Calculated properties

Formula	Space group	System	Method	Result	observed
ordered Ge0.25Si0.75O2	P3221	-	r2SCAN	G-modulus 39 GPa; modulus of elasticity in tension 90 GPa	-
Ba2YGaTe5	Cmc21	-	r2SCAN	electronic contribution to the dielectric constant from r2SCAN 7.32	-
PbTaF7	P21/m	-	r²SCAN0	cell volume per atom 13 Å³ per atom	-
Cu2ZnSiSe3S	P1	-	HSE06	computed direct band gap 2.19 eV; computed electronic band gap E_g with SOC included 2.16 eV	-
Ca2Sn3O8	C2/m	temperature: 300, mass of: Ca, mass: 87.6	Boltzmann equation in r²SCAN, with Ca's mass set to 87.6	directionally averaged κ_L at 300 K from the r2SCAN phonon BTE with one element's mass altered 9.81 W/mK; largest principal value of the r2SCAN BTE lattice thermal conductivity tensor at 300 K with the mass of one element artificially altered 11.76 W/mK; smallest principal component of the lattice thermal conductivity tensor at 300 K from the Boltzmann transport equation with r²SCAN and a modified mass for one element 7.10 W/mK; ratio of maximum to minimum directional lattice thermal conductivity at 300 K from the Boltzmann transport equation with r2SCAN and an altered atomic mass for one element 1.66; mean phonon thermal conductivity of the isotopically pure crystal at 300 K from the Boltzmann transport equation in r2SCAN, with the mass of one element altered 9.97 W/mK; mean relative phonon linewidth at 300 K (BTE, r2SCAN, one element's mass changed) 1.32 %	-
La2ZnPtO6	P21/c	-	BSE on r²SCAN	X-ray linear dichroism (XLD) at the oxygen K edge 4.71 Mb; BSE core-exciton binding energy of the first O K-edge peak 1.3 eV	-
Sr3Ti5O12	Ia-3d	-	r²SCAN+U	K_0 120 GPa	-
Te2SO7	Pmn21	-	r²SCAN+rVV10	total magnetic moment per atom 0.0 μB/atom	-
SrB2O4	Pbcn	-	r²SCAN+rVV10	cell volume per atom 12 Å³ per atom	volume 12.26 Å³/atom (293 K, diffraction)
Fe6Ga2B	Fm-3m	(211) surface	r2SCAN	surface energy 1.9 J/m²	-
LaMg4Ni	Pmma	-	r2SCAN	G-modulus 18 GPa; modulus of elasticity in tension 48 GPa	-
Hf2ZrZnN	Cmcm	(011) surface	r2SCAN	workfunction 3.7 eV	-
BaIn2P2	P21/m	-	HSE06	computed band gap E_g 0.9 eV	-
CdIn4Sb4S	I-4	(100) surface	r²SCAN+rVV10	surface energy 0.6 J/m²	-
Bi3Se4	R-3m	-	HSE06, intrinsic part, bands filled at 300 K	σ_SH (HSE06) 193 ħ/e S/cm; HSE06 spin Hall conductivity with spin polarization parallel to the spin current 102 ħ/e S/cm	-
ordered PbTe0.5S0.5	R-3m	wavelength: 248	HSE06 with independent particles	HSE06 absorption coefficient at 248 nm 131.30 per μm; ε_∞ (HSE06-IPA) 15.34	-